DFT results

With rVV10, we obtain for a nanosheet of RhTeBr in C2/m, No. 12 (3 layers) a valence band maximum below the vacuum level of 5.26 eV. With optPBE-vdW, we obtain for a nanosheet of indium(III) telluride in C2/m, No. 12 (2 layers) a valence band maximum below the vacuum level of 5.03 eV. With r²SCAN+D3(BJ), we obtain for a (11-20)-oriented MgHg3ZnTe5 surface in R3m, No. 160 (4.5 Å film) a valence band maximum below the vacuum level of 5.44 eV. With PBEsol, we obtain for a (010)-oriented LaTeO4F surface in C2/m, No. 12 (7.6 Å film) a valence band maximum below the vacuum level of 7.38 eV. Calculations on the (10-10) surface of RbFeMo2O8 in P-3 (4.9 Å film) with AM05 (remark: not the ground state) yield a valence band maximum below the vacuum level of 6.03 eV. With r²SCAN, we obtain for the (010) surface of CuNiSbS3 in P212121 (11.1 Å film) a valence band maximum below the vacuum level of 5.29 eV. With r²SCAN, we obtain for the (100) surface of CaAl2Se4 in I422 (3.7 Å film) a valence band maximum below the vacuum level of 6.20 eV. With HSE06, we obtain for neutral Pt on the S site (PtS) in a sheet of platinum disulfide (36-atom cell) (remark: doubtful) a valence band maximum below the vacuum level of 6.70 eV. Calculations on the (11-20) surface of CsLi2BiBr6 in R-3 (3.5 Å film) with HISS yield a valence band maximum below the vacuum level of 7.48 eV. Calculations on a (010)-oriented MgCd4SeTe4 surface in Cm, No. 8 (6.8 Å film) with PBEsol yield a valence band maximum below the vacuum level of 5.42 eV. With MS0, we obtain for a (10-10)-oriented Mg2SeTe surface in R-3m, No. 166 (10.4 Å film) a valence band maximum below the vacuum level of 4.41 eV. With HSE06, we obtain for a nanosheet of Bi3InSb2Te9 (remark: doubtful) a valence band maximum below the vacuum level of 5.47 eV. With HISS+SOC, we obtain for a (101)-oriented Cs2PoCl2Br4 surface in I4/mmm, No. 139 (18.8 Å film) a valence band maximum below the vacuum level of 7.09 eV. With PBEsol, we obtain for the (100) surface of Mg4MnSTe4 in I-4 (14.7 Å film) a valence band maximum below the vacuum level of 5.02 eV. With HSE06, we obtain for a (11-20)-oriented HgGaSbTe surface in R3m, No. 160 (8.9 Å film) a valence band maximum below the vacuum level of 5.22 eV. With LDA, we obtain for a (100)-oriented BaCaCdAs2 surface in Cmc21, No. 36 (4.4 Å film) a valence band maximum below the vacuum level of 2.85 eV. Calculations on a sheet of SbSe2 in C2/m (2 layers) with HSE06+D3 (remark: doubtful) yield a valence band maximum below the vacuum level of 5.25 eV. Calculations on the (100) surface of Cd5S2Se3 in I-4m2 (8.5 Å film) with PBEsol yield a valence band maximum below the vacuum level of 5.76 eV. With N12, we obtain for the (11-20) surface of LiBa2AgP2 in P-6m2 (6.7 Å film) a valence band maximum below the vacuum level of 2.55 eV. With HSE06, we obtain for the (010) surface of Sr2ZrO4 in Pbam (10.2 Å film) a valence band maximum below the vacuum level of 5.27 eV. Calculations on the (11-20) surface of Ga2Al2NP3 in R3m (3.7 Å film) with HSE06 yield a valence band maximum below the vacuum level of 6.32 eV. With HSE06, we obtain for a (001)-oriented La2GaN3 surface in C2/c, No. 15 (11.9 Å film) a valence band maximum below the vacuum level of 4.45 eV. With BEEF-vdW, we obtain for a (100)-oriented CaYSe2F surface in P4/nmm, No. 129 (5.9 Å film) (remark: doubtful: the cell's symmetry or starting geometry may have kept it from a lower structure) a valence band maximum below the vacuum level of 4.92 eV. With HSE06, we obtain for a (11-20)-oriented SiSn surface in P63mc, No. 186 (4.2 Å film, hydrogen-capped) a valence band maximum below the vacuum level of 5.85 eV. With LDA, we obtain for a (11-20)-oriented germanium monosulfide surface in R3m, No. 160 (9.4 Å film) a valence band maximum below the vacuum level of 4.88 eV. In experiments on GeS (orthorhombic (GeS-type, Pnma)), the ionisation energy is 5.7 eV (photoemission). With PBEsol+D3(BJ), we obtain for a nanosheet of SnTeS4 in Pmn21, No. 31 (1 layer) a valence band maximum below the vacuum level of 5.98 eV. With PBEsol, we obtain for a (111)-oriented Rb2ReI6 surface in Fm-3m, No. 225 (6.5 Å film) (remark: not the ground state) a valence band maximum below the vacuum level of 5.36 eV. With r²SCAN+D4, we obtain for a sheet of SiAs a valence band maximum below the vacuum level of 5.70 eV. With LDA, we obtain for the (010) surface of Sr5SnSe6 in C2/m (19.6 Å film) a valence band maximum below the vacuum level of 3.43 eV. Calculations on a (100)-oriented film of indium phosphide (about 14 Å thick, with As for the outermost P) with PBEsol yield a valence band maximum below the vacuum level of 4.95 eV. Calculations on a nanosheet of Mn2CoO6 with r²SCAN+rVV10 yield a valence band maximum below the vacuum level of 8.39 eV. Calculations on a (11-20) film of KIrS2 (about 11 Å thick (on the ordered crystal's own axes), with Cs for the outermost K) with HSE06 yield a valence band maximum below the vacuum level of 3.20 eV.